Calculated properties

LaRbF4 [R-3m], +0.8% biaxial strain in the (0001) plane | DFT-LDA | a-axis lattice constant: 4.185 Å | lattice parameter c: 21.15 Å | mass per unit volume: 4.664 g cm⁻³ | average nearest-neighbour interatomic distance: 2.402 Å | shortest center-to-vertex distance in the Rb coordination polyhedron: 2.733 Å | longest center-to-vertex distance in the Rb coordination polyhedron: 3.024 Å
CuMnP [Pnma] | DFT-LDA (remark: doubtful) | a-axis lattice constant: 5.713 Å
Co3Th [R-3m] | DFT (PBEsol) | a-axis lattice constant: 4.889 Å | lattice parameter c: 24.49 Å | mass per unit volume: 12.05 g cm⁻³ | average nearest-neighbour interatomic distance: 2.520 Å | shortest center-to-vertex distance in the Th coordination polyhedron: 2.823 Å | longest center-to-vertex distance in the Th coordination polyhedron: 3.371 Å; vs lab value: a = 5.03, c = 24.54 Å (rhombohedral)
Zn3Pb2P2O2 [I4/mmm] | PBE+D3(BJ) | a-axis lattice constant: 4.052 Å | lattice parameter c: 18.02 Å | mass per unit volume: 7.905 g cm⁻³ | average nearest-neighbour interatomic distance: 2.361 Å | shortest center-to-vertex distance in the Pb coordination polyhedron: 2.613 Å | longest center-to-vertex distance in the Pb coordination polyhedron: 2.613 Å
Si7C6Ge [R3m], at 3 GPa | rev-vdW-DF2 | a-axis lattice constant: 3.051 Å | lattice parameter c: 61.20 Å | mass per unit volume: 3.447 g cm⁻³ | average nearest-neighbour interatomic distance: 1.918 Å | shortest center-to-vertex distance in the Ge coordination polyhedron: 2.490 Å | longest center-to-vertex distance in the Ge coordination polyhedron: 2.490 Å
sederholmite (NiSe), -1% biaxial strain in the (0001) plane | DFT (PBEsol) | a-axis lattice constant: 3.616 Å | lattice parameter c: 5.159 Å | mass per unit volume: 7.827 g cm⁻³ | average nearest-neighbour interatomic distance: 2.454 Å | shortest center-to-vertex distance in the Se coordination polyhedron: 2.454 Å | longest center-to-vertex distance in the Se coordination polyhedron: 2.454 Å; vs lab value: unstrained NiSe (hexagonal, P63/mmc): density 7.2 g/cm³ (298 K); unstrained NiSe (β, NiAs type, P63/mmc): a = 3.66, c = 5.33 Å
Co2RuSi6 [P-3m1] | DFT-LDA | a-axis lattice constant: 3.747 Å | lattice parameter c: 9.584 Å | mass per unit volume: 5.521 g cm⁻³ | average nearest-neighbour interatomic distance: 2.271 Å
Li3N [P6/mmm], +0.5% biaxial strain in the (0001) plane | DFT (PBEsol) | a-axis lattice constant: 3.627 Å | lattice parameter c: 3.847 Å | mass per unit volume: 1.319 g cm⁻³ | average nearest-neighbour interatomic distance: 2.009 Å | shortest center-to-vertex distance in the Li coordination polyhedron: 1.924 Å | longest center-to-vertex distance in the Li coordination polyhedron: 2.094 Å; vs lab value: unstrained Li3N (P6/mmm): a = 3.648, c = 3.875 Å (293 K, powder X-ray diffraction), density 1.27 g/cm³